Computed values

When hafnium germanate (HfGeO4) in P-4m2 is calculated with GGA-PBEsol, the calculated Eg is 1.11 eV. We ran evGW0@r2SCAN on BClBrI in P21/m (-1% biaxial strain in the (010) plane) and found that its calculated Eg is 6.65 eV. We ran r²SCAN on Al2 Ge3 Ni1 Pt4 in Amm2 and found that its calculated Eg is 0.00 eV. When MgInSnSb in P4mm is calculated with WC, the calculated Eg is 0.00 eV. We ran r²SCAN on Ba2 La2 O5 in P2_1/c (under biaxial strain of +1.5% in the (001) plane) and found that its calculated Eg is 4.29 eV. We ran DD-PBE0 on Cd3HgS4 in Amm2 (+1.5% biaxial strain in the (010) plane) and found that its calculated Eg is 1.52 eV. We ran rev-vdW-DF2 on Ba2 Hf3 O9 Sr1 in P4/mmm (under an applied pressure of 1.5 GPa) and found that its calculated Eg is 3.74 eV. We ran LDA on MgIrRhAl in F-43m (+1% biaxial strain in the (001) plane) and found that its calculated Eg is 0.00 eV. We ran LDA on C26H16 in P-1 (under an applied pressure of 1 GPa) and found that its calculated Eg is 0.00 eV. When C26H16 (P-1) at ambient pressure is measured, the optical gap is 1.4 eV (lowest singlet exciton). We ran HSE on zeta-phase Ta4C3 and found that its calculated Eg is 0.00 eV. We ran BEEF-vdW on CsCl-type NbRu and found that its calculated Eg is 0.00 eV. We ran rMS-RPBEl on Co6AlGa in P4/mmm (+1.5% biaxial strain in the (110) plane) and found that its calculated Eg is 0.00 eV. When Bi1 Cs1 O5 Sr2 in Immm (at the lattice parameters of RbSr2BiO5) is calculated with HSE, the calculated Eg is 2.91 eV. We ran HSE on BaSr3O8 in Fmmm (-1% uniaxial strain along [001]) and found that its calculated Eg is 4.19 eV. When Fe1 Mn2 O9 Sr3 in P3m1 is calculated with HSE, the calculated Eg is 0.00 eV. When As4 Lu3 Zr1 in Cmmm is calculated with r²SCAN, the calculated Eg is 0.00 eV.